Calculated properties

ordered Mg₀.₂₅Zn₀.₇₅S (P-43m, cubic)
functional: DFT-HSE06
calculated bandgap: 3.6 eV
measured: Mg0.25Zn0.75S (alloy, P63mc): band gap 3.95 eV (film, 300 K, optical transmission)

ordered W₀.₄Mo₀.₆C (P-6m2, hexagonal)
functional: MACE-MPA-0 (machine-learned potential)
formation energy from the elements: -0.1 eV atom⁻¹

AlMo₂O₈Tl (P-3m1, trigonal), cell parameters taken from CsAlMo₂O₈
functional: mBEEF
calculated direct gap E_g,dir: 4.336 eV

Ga₄Ti₂Zr (I4/mmm, tetragonal)
functional: PET-OMAD-S (machine-learned potential)
atomic volume: 16 Å³/atom

GaIn₂Sn₃Sr₂Zn₂ (C2, monoclinic)
functional: PET-OMat-S (machine-learned potential)
formation energy from the elements: -0.3 eV atom⁻¹

Cu₂MnSeSnTe₃ (Cm, monoclinic), cell parameters taken from MgCu₂SnTe₃Se
functional: DFT-r2SCAN
density of states within about 0.2 eV of the Fermi energy: 0.064 states/eV per atom
spin polarization near E_F: 5.33 %
maximum site-projected spin moment: 4.418 Bohr magnetons

AsClSe (P2₁/m, monoclinic)
functional: DFT (LDA)
lowest ω_opt(Γ) (< 0 if imaginary): 69.19 1/cm

Pb3Sn3S4Se2 (P3m1), +2% uniaxial strain along [0001]
functional: N12
lowest ω_opt(Γ) (< 0 if imaginary): 21.19 1/cm

In5AlAs6 (Pmm2)
functional: PET-OMAD-S (machine-learned potential)
bulk elastic modulus: 55 GPa

Sn2SiS2Se4 (P3m1), at 3 GPa
functional: PET-OMat-S+D3(BJ) (machine-learned potential)
remark: without LO-TO splitting
highest Γ-point phonon frequency: 444 1/cm

AuCaLaZn (F-43m, cubic)
functional: vdW-DF-cx
second-order elastic constant C44: 28.95 GPa
VRH Poisson's ratio: 0.311
polycrystalline P-wave velocity: 3.506 km s⁻¹
speed of sound (shear waves, polycrystal): 1.834 km s⁻¹
Debye temperature from elastic wave velocities: 210.6 K

AgCuSc₂Se₄ (I-42m, tetragonal), under uniaxial strain of -0.75% in the [001] direction
functional: DFT-r2SCAN
lowest ω_opt(Γ) (< 0 if imaginary): 26.16 1/cm
direction-averaged optical dielectric constant: 7.211
orientationally averaged refractive index in the long-wavelength limit: 2.685